Calculated properties

compound & space group & system & experiment & functional & result \\
\hline
zinc-blende AlP & - & uniaxially strained by +0.8% along [001] & unstrained AlP (F-43m): smallest direct gap = 3.6 eV (298 K, at zone centre) & HSE06@PBE & calculated smallest direct gap 4.114 eV \\
trigonal PbSb$_{2}$O$_{6}$ & P$\bar{3}$1m, no. 162 & under 3 GPa & PbSb2O6 (P-31m) at ambient pressure: volume = 14.54 Å³/atom (diffraction) & DFT (PBEsol) & volume 14 Å³/atom \\
tetragonal GaRhRuNb & P4mm, no. 99 & - & - & DFT (PBEsol) & elastic Debye temperature 373.5 K \\
rhombohedral TiSiC$_{2}$ & R3m, no. 160 & +1.5% (0001) biaxial strain & - & GW (G0W0 from PBE) & calculated smallest direct gap 1.986 eV \\
Al2GaN3 & Immm & - & - & DFT (PBEsol) & density 5.290 g/cm³; mean distance to the nearest neighbour 2.030 Å; lattice constant a 2.905 Å; lattice constant b 4.107 Å; lattice constant c 8.719 Å; mean distance from the Al site to its 6 nearest neighbours 2.043 Å \\
zircon-type LuPO$_{4}$ & - & - & a = 6.792, c = 5.955 Å (zircon), density = 6.53 g/cm³ & DFT (PBEsol) & lattice constant a 6.795 Å; lattice constant c 5.952 Å; density 6.524 g/cm³; mean distance to the nearest neighbour 1.665 Å; mean distance from P to its 4 nearest neighbours 1.548 Å \\
trigonal Mg$_{2}$SrSb$_{2}$ & P$\bar{3}$m1, no. 164 & -2% (0001) biaxial strain & - & r2SCAN meta-GGA & energy relative to the unstrained cell 7.817 meV/atom; mean in-plane stress, positive in tension -2.091 GPa \\
GaAlN2 & P4/mmm & +1.2% biaxial strain in the (001) plane & - & r2SCAN meta-GGA & calculated band gap 1.6 eV \\